According to DFT-PBEsol, Pb4PtIr3O14 (R-3m, #166) has a magnetic moment of 0.00 μB/atom.
According to DFT-r2SCAN, Sr26Zn12HfO40 (Cm, #8) has a density of 5.42 g/cm³, an energy above competing phases of 99 meV/atom and a cohesive energy of 4.86 eV/atom.
Experiment gives BaHgS2 (Pmc21) a volume of 27.86 Å³/atom (296 K, diffraction). According to DFT-r2SCAN, BaHgS2 (Pmc21, #26) has a volume of 29.0 Å³/atom.
At the DFT-HSE06 level, Ag3CuAl4Si4S16 (P-4, #81) shows a magnetic moment of 0.00 μB/atom.
At the DFT-r2SCAN level, the (12-32) surface of Zr2WRe3 (R-3m) shows a work function of 3.89 eV.
At the r2SCAN+rVV10 level, Cs3K3Mg5F16 (I4mm, #107) shows a density of 4.07 g/cm³, an energy above competing phases of 14 meV/atom and a cohesive energy of 4.59 eV/atom.
At the DFT-r2SCAN level, Ba8PdTa16O24(PO3)(PO4)15 (R3, #146) shows a volume of 13.9 Å³/atom.
According to DFT-r2SCAN, TaIr2Ga2 (I4/mmm) has a magnetic moment of 0.00 μB/atom.